{"formula": "tetragonal Cr₄Ru", "sg": "I4/m", "case": "under biaxial strain of +1% in the (001) plane", "xc": "DFT-r2SCAN", "εzz (z normal to the (001) plane) [%]": -0.755}
{"formula": "orthorhombic V₅Ni", "sg": "Cmmm", "case": "at 1.5 GPa", "xc": "MEAM (force field)", "cell volume per atom [Å3/atom]": 13}
{"formula": "BaZrP2", "sg": "R-3m", "xc": "DFT (LDA)", "cell volume per atom [Å3/atom]": 23}
{"formula": "orthorhombic InGa₂BAs₄", "sg": "Pmm2", "xc": "MACE-MPA-0 (machine-learned potential)", "θD from the mean sound velocity [K]": 282.4}
{"formula": "monoclinic HfZr₂TiO₈", "sg": "Pm", "xc": "DFT-r2SCAN", "cell volume per atom [Å3/atom]": 20}
{"formula": "rhombohedral Hf₂AsP", "sg": "R3m", "xc": "DFT-PBEsol", "remark": "doubtful", "ab-plane electron-phonon resistivity at 300 K [μΩ cm]": 29.21, "phonon contribution to the c-axis resistivity at 300 K [μΩ cm]": 72.44, "electron-phonon coupling parameter": 0.077, "electronic mean free path at T = 300 K [nm]": 22.60}
{"formula": "tetragonal CsLiZnS₂", "sg": "I4̄m2", "xc": "PBE0", "theoretical band gap Eg [eV]": 4.4}
{"formula": "tetragonal ScCuAl₂", "sg": "P4/mmm", "xc": "DFT (LDA)", "electronic density of states near the Fermi level (within about 0.2 eV) [states/eV per atom]": 0.494, "average electron speed at the Fermi level [10⁵ m/s]": 5.625}
{"formula": "4H-SiC", "sg": "P63mc", "case": "at 5 GPa", "xc": "DFT-PBEsol", "cell volume per atom [Å3/atom]": 10, "experiment": "SiC (24-layer polytype, R3m) at ambient pressure: volume = 10.37 Å³/atom (diffraction)"}
{"formula": "hexagonal SrAuSn", "sg": "P6₃/mmc", "case": "in the unit cell of BaAuSn", "xc": "OFR2", "electronic density of states near the Fermi level (within about 0.2 eV) [states/eV per atom]": 0.811}
{"formula": "orthorhombic NiSi₂P₃", "sg": "Imm2", "case": "+3% [100] uniaxial strain", "xc": "DFT-HSE06", "theoretical band gap Eg [eV]": 0.0}
{"formula": "rhombohedral indium monoselenide", "xc": "PET-OMat-S+D3(BJ) (machine-learned potential)", "frequency of the lowest Γ-point optical mode (negative values denote imaginary frequencies) [cm^-1]": 39.27}
{"formula": "La2AgAl7", "sg": "P-4m2", "xc": "r2SCAN+SOC", "electronic density of states near the Fermi level (within about 0.2 eV) [states/eV per atom]": 0.279}
{"formula": "tetragonal CaMgBiH", "sg": "P4/nmm", "xc": "DFT-PBEsol", "second-order elastic constant C44 [GPa]": 28.06, "Poisson's ratio (Voigt–Reuss–Hill average)": 0.228, "polycrystalline longitudinal sound velocity [km/s]": 3.737, "polycrystalline transverse sound velocity [km/s]": 2.219, "θD from the mean sound velocity [K]": 264.0}
{"formula": "Ta7Ir", "sg": "Pm-3", "xc": "DFT-HSE06", "electronic density of states near the Fermi level (within about 0.2 eV) [states/eV per atom]": 0.617}
{"formula": "cubic CoIn", "sg": "Pm3̄m", "xc": "PBEsol+DMFT", "theoretical band gap Eg [eV]": 0.0}
{"formula": "cubic LiAg₂Al", "sg": "Fm3̄m", "xc": "r2SCAN+SOC", "electronic density of states near the Fermi level (within about 0.2 eV) [states/eV per atom]": 0.259, "average electron speed at the Fermi level [10⁵ m/s]": 12.68}
{"formula": "monoclinic CdZn₂HgSeTe₃", "sg": "Cm", "xc": "DFT-PBEsol", "frequency of the lowest Γ-point optical mode (negative values denote imaginary frequencies) [cm^-1]": 24.80}
{"formula": "tetragonal Co₅Al₂In", "sg": "I4/mmm", "xc": "WC", "net magnetization [μB per atom]": 0.6}
{"formula": "trigonal Na₃F₂Cl", "sg": "P3̄m1", "xc": "DFT-r2SCAN", "electron effective mass [mₑ]": 0.54}
{"formula": "orthorhombic Mg₂HgZnTeSe₃", "sg": "Pmm2", "xc": "DFT-r2SCAN", "highest zone-center phonon frequency of the computed cell [cm^-1]": 288.7, "alloy formation enthalpy from the Pmm2 parent compounds Mg₂HgZnTe₄ and Mg₂HgZnSe₄ [meV per atom]": 14.60}
{"formula": "orthorhombic CaSn₂Se₃", "sg": "Immm", "xc": "DFT-HSE06", "formation enthalpy [eV atom⁻¹]": -1.0}
{"formula": "cubic TaRhAgCu", "sg": "F4̄3m", "xc": "DFT-PBEsol", "electronic density of states near the Fermi level (within about 0.2 eV) [states/eV per atom]": 0.935, "average electron speed at the Fermi level [10⁵ m/s]": 2.701}
{"formula": "AgGa3As2Se2", "sg": "P-4m2", "xc": "DFT (LDA)", "frequency of the lowest Γ-point optical mode (negative values denote imaginary frequencies) [cm^-1]": 34.36}